Simulation summary

Hf2GeO6 (space group Immm) by DFT (PBE) (remark: doubtful) -> hole mass (harmonic mean over directions) 1.027 m_e
MnFeCo3Ni3 (space group P-4m2) by SevenNet-0 (machine-learned potential) (remark: without LO-TO splitting) -> highest zone-center phonon 276 cm⁻¹
Pb7S6Se (space group C2/m), -1% uniaxial strain along [001] by CHGNet 0.3.0 (machine-learned potential) -> volume 27.6 Å³ per atom
CdZnO2 (space group P3m1) by DFT (r2SCAN) -> calculated smallest direct gap 0.429 eV
γ-CuTi-type TiAg, uniaxial strain ε = -1.5% along [100] by PET-MAD-S 1.6 (machine-learned potential) -> volume 17.2 Å³ per atom; vs experimental value: unstrained TiAg (P4/mmm): volume 17.17 Å³/atom (diffraction)
TiW2NbO8 (space group Cmm2) by WC (remark: doubtful: it includes the strain energy of another functional's geometry) -> formation energy -2.38 eV per atom
PdMnO3 (space group Pmma) by PBE+U -> magnetic moment 0.00 μB per atom
HfSnS4 (space group P-3m1) by r²SCAN+D3(BJ) -> lattice constant a 3.638 Å, lattice constant c 11.81 Å, density 5.218 g/cm³, mean distance to the nearest neighbour 2.551 Å, shortest distance from S to its first shell of neighbours 2.538 Å, longest distance from S to its first shell of neighbours 2.563 Å